DFT results

Formula, Space group, Case, Theory, Result, experiment
Hf3ZrCN3, Pm-3m, (110) plane strained biaxially by +1.6%, rMS-RPBEl, DOS within ~0.2 eV of EF 0.279 states/eV per atom, -
VW2Mo5 intermetallic, I4/mmm, -, PBEsol, DOS within ~0.2 eV of EF 0.512 states/eV per atom; G_Hill 125.5 GPa; aggregate Young's modulus Y (VRH) 327.6 GPa; elastic stiffness constant C11 444.5 GPa; elastic stiffness constant C12 224.3 GPa; elastic stiffness constant C13 175.5 GPa, -
zirconium vanadium tungsten nitride ZrVW2N2, Amm2, -, HSE06, DOS within ~0.2 eV of EF 0.416 states/eV per atom, -
hafnium tantalum niobium carbide HfTa2NbC4, P4/mmm, -, BLYP, DOS within ~0.2 eV of EF 0.316 states/eV per atom, -
ordered In0.5GaAl0.5NAs, Pm, P = 2 GPa, HSE06, DOS within ~0.2 eV of EF 0.086 states/eV per atom, -
A15 Mo3Ir, -, P = 2.5 GPa, HSEsol, DOS within ~0.2 eV of EF 0.797 states/eV per atom, -
lanthanum rhodium phosphide LaRhP, I4_1md, "-2.4% strain along [110], no Poisson relaxation", HISS+SOC, DOS within ~0.2 eV of EF 0.355 states/eV per atom; elastic strain energy 7.385 meV atom⁻¹; uniaxial stress σ (positive in tension) -5.007 GPa, -
Mo, Im-3m, -3% uniaxial strain along [001], AM05, "DOS within ~0.2 eV of EF 0.631 states/eV per atom; mean Fermi velocity ⟨vF⟩ 8.024 10⁵ m/s; Drude ħω_p (rms average over x, y and z) 9.004 eV; intraband plasma energy for polarisation parallel to the basal plane 8.945 eV; Drude plasma frequency for light polarized along c 9.120 eV; orientation-averaged ρλ product 5.684 10⁻¹⁶ Ω m²", "Mo (Im-3m): product of resistivity and mean free path 6.2 10⁻¹⁶ Ω m² (film, 295 K, by Fuchs' model, Fuchs-Sondheimer fit of resistivity against thickness); unstrained Mo (Im-3m): plasma energy 7.2 eV (295 K, Drude fit), plasma energy 7.5 eV"